Calculated properties

- hexagonal Sn<sub>2</sub>Zr<sub>6</sub>Ge (space group P-62m): DFT (r2SCAN) magnetic moment 0.00 μB per atom
- orthorhombic Pb<sub>2</sub>Y (space group Cmcm): DFT (r2SCAN) volume 28.5 Å³ per atom; vs expt.: volume 27.77 Å³/atom (diffraction)
- PaCo2Be2 (space group I4/mmm): DFT (r2SCAN) calculated band gap 0.00 eV
- Na4MnO2Te2 (space group P42/mmc): DFT (r2SCAN) calculated band gap 0.16 eV